First-principles data

Q: What does rev-vdW-DF2 give for lead(II) telluride [Cmcm]?
A: The cell volume per atom is 33.9 Å³/atom.
In the lab, PbTe (Fm-3m) shows a volume of 33.73 Å³/atom (diffraction).

Q: What does SevenNet-0 (machine-learned potential) give for intermetallic Fe9Co2Pd [P4/mmm]?
A: The cell volume per atom is 12.1 Å³/atom.

Q: What does rev-vdW-DF2 give for NbMo3Se7Te [P3m1]?
A: The cell volume per atom is 21.3 Å³/atom.

Q: What does DFT (LDA) give for GeSeTe [P21/m]?
A: The cell volume per atom is 24.7 Å³/atom.